{"compound": "GaAl2N3", "space_group": "P3m1, no. 156", "system": "+1% uniaxial strain along [0001]", "measured": "GaAl2N3 (alloy, P63mc): band gap 4.87 eV (film, optical transmittance and reflectance)", "method": "GGA-PBE", "calculated smallest direct gap [eV]": 2.661}
{"compound": "ScBiO3", "space_group": "R3c, no. 161", "method": "DFT-LDA", "calculated smallest direct gap [eV]": 3.138}
{"compound": "SnZnO2", "space_group": "Pm, no. 6", "system": "at 1 GPa", "method": "DFT-LDA", "calculated smallest direct gap [eV]": 0.408}
{"compound": "Ba2BiTaO6", "space_group": "I4/m, no. 87", "measured": "Ba2BiTaO6 (R-3): band gap 3.2 eV (film, 40 nm, optical absorption)", "method": "HSE06@PBE", "calculated smallest direct gap [eV]": 3.944}
{"compound": "ordered Ga0.6In0.4N", "space_group": "R-3m, no. 166", "measured": "Ga0.6In0.4N (alloy, P63mc): band gap 2.05 eV (film, optical transmission)", "method": "HSEsol", "calculated smallest direct gap [eV]": 1.787}
{"compound": "WMoSe4", "space_group": "C2/m", "system": "-1.5% uniaxial strain along [010]", "measured": "unstrained WMoSe4 (alloy, P63/mmc): smallest direct gap 1.56 eV (optical absorption at room temperature)", "method": "HSE06@PBE", "calculated smallest direct gap [eV]": 1.624}
{"compound": "In3PAsSb", "space_group": "Imm2, no. 44", "method": "r2SCAN+rVV10", "calculated smallest direct gap [eV]": 0.289}
{"compound": "trigonal tellurium", "system": "+0.75% uniaxial strain along [11-20]", "measured": "unstrained Te (P3221): band gap 0.33 eV", "method": "PBE+D3(BJ)", "remark": "doubtful: the gap is so narrow that the bands may be crossed or inverted", "calculated smallest direct gap [eV]": 0.046}
{"compound": "GaAlPSb", "space_group": "Pmm2, no. 25", "method": "PBE0", "remark": "doubtful: the step to a band edge, which was taken from another method's bands, may not hold here", "calculated smallest direct gap [eV]": 1.781}
{"compound": "YGe2TaO6", "space_group": "Fm-3m, no. 225", "method": "GGA-PBEsol", "calculated smallest direct gap [eV]": 1.335}
{"compound": "ZnTiWO6", "space_group": "Cm, no. 8", "method": "GGA-PBEsol", "calculated smallest direct gap [eV]": 2.595}
{"compound": "ordered WSe0.5Te1.5", "space_group": "P3m1, no. 156", "system": "+2.4% uniaxial strain along [11-20]", "method": "PBE0", "calculated smallest direct gap [eV]": 1.895}
{"compound": "GeSiO4", "space_group": "P21212", "system": "at 2 GPa", "method": "r²SCAN", "calculated smallest direct gap [eV]": 3.697}
{"compound": "CsO3Cl", "space_group": "R3m, no. 160", "system": "+1.5% biaxial strain in the (11-20) plane", "method": "GLLB-SC", "calculated smallest direct gap [eV]": 8.338}
{"compound": "AuBr (gold monobromide)", "space_group": "I4_1/amd, no. 141", "system": "at 6 GPa", "method": "GGA-PBE", "calculated smallest direct gap [eV]": 1.086}
{"compound": "NaBiZr2O6", "space_group": "P4mm, no. 99", "system": "on the lattice of NaBiTi2O6", "method": "GW (G₀W₀@PBE)", "calculated smallest direct gap [eV]": 4.010}